{"formula": "Ni9PtGe2", "sg": "P4/mmm", "xc": "r²SCAN", "field gradient Vzz (Pt) [×10²¹ V/m²]": 1.42, "field gradient's asymmetry (Pt)": 0.00}
{"formula": "orthorhombic CrIrRhV", "sg": "Pmmm, #47", "xc": "r²SCAN", "field gradient Vzz (Ir) [×10²¹ V/m²]": 10.4, "field gradient's asymmetry (Ir)": 0.15}
{"formula": "orthorhombic Ca3Pt", "sg": "Pnma, #62", "xc": "r²SCAN", "field gradient Vzz (Pt) [×10²¹ V/m²]": 12.6, "field gradient's asymmetry (Pt)": 0.28}
{"formula": "hashemite (barium chromate)", "case": "on the r2SCAN structure", "xc": "G0W0 from r²SCAN, plus r²SCAN's shift by spin-orbit coupling", "calculated band gap [eV]": 5.07, "experiment": "band gap = 2.63 eV (powder, UV-visible diffuse reflectance)"}
{"formula": "Ba4AgAu", "sg": "P4/mmm", "xc": "r²SCAN", "field gradient Vzz (Au) [×10²¹ V/m²]": 8.15, "field gradient's asymmetry (Au)": 0.00, "quadrupole coupling size (Au) [MHz]": 108, "highest NQR line (Au) [MHz]": 53.9}
{"formula": "monoclinic Ca2N2S", "sg": "C2/c, #15", "xc": "r²SCAN", "rms displacement at 298 K (Ca, a) [Å]": 0.098, "rms displacement at 298 K (Ca, b) [Å]": 0.101, "rms displacement at 298 K (Ca, c) [Å]": 0.104, "rms displacement at 298 K (N, a) [Å]": 0.111, "rms displacement at 298 K (N, b) [Å]": 0.113, "rms displacement at 298 K (N, c) [Å]": 0.115}
{"formula": "monoclinic Br6In2U", "sg": "P21/c, #14", "xc": "r²SCAN+U shifted to the HSE06 gap", "efficiency of an ideal solar cell 0.5 μm thick by direct absorption [%]": 9.2}
{"formula": "monoclinic manganese tetraphosphide", "sg": "C2/c, #15", "xc": "HSE", "calculated band gap [eV]": 0.71, "experiment": "MnP4 (monoclinic 8-layer (8L), C2/c): band gap = 0.28 eV (single crystal, thermal gap, twice the resistivity activation energy, resistivity vs temperature)"}
{"formula": "hexagonal CrTe2Zr6", "sg": "P-62m, #189", "xc": "r²SCAN + spin-orbit coupling", "magnetic anisotropy constant [MJ/m³]": 0.82, "magnetic anisotropy energy [meV per magnetic atom]": 1.0}
{"formula": "orthorhombic CuInS4Y2", "sg": "Cmcm, #63", "xc": "HSE06 + spin-orbit coupling", "undoped Seebeck coefficient (600 K) [μV/K]": -61}
{"formula": "tetragonal Ir2RuTi3", "sg": "P4/mmm, #123", "xc": "r²SCAN", "quadrupole coupling size (Ir) [MHz]": 23.2, "highest NQR line (Ir) [MHz]": 11.6}
{"formula": "PbO2", "sg": "C2/m", "xc": "HSE06 + spin-orbit coupling", "undoped Seebeck coefficient (best conducting, 600 K) [μV/K]": -548, "undoped Seebeck coefficient (best conducting, 900 K) [μV/K]": -362, "undoped Seebeck coefficient (second, 600 K) [μV/K]": -500, "undoped Seebeck coefficient (second, 900 K) [μV/K]": -339, "undoped Seebeck coefficient (third, 600 K) [μV/K]": -560, "undoped Seebeck coefficient (third, 900 K) [μV/K]": -369}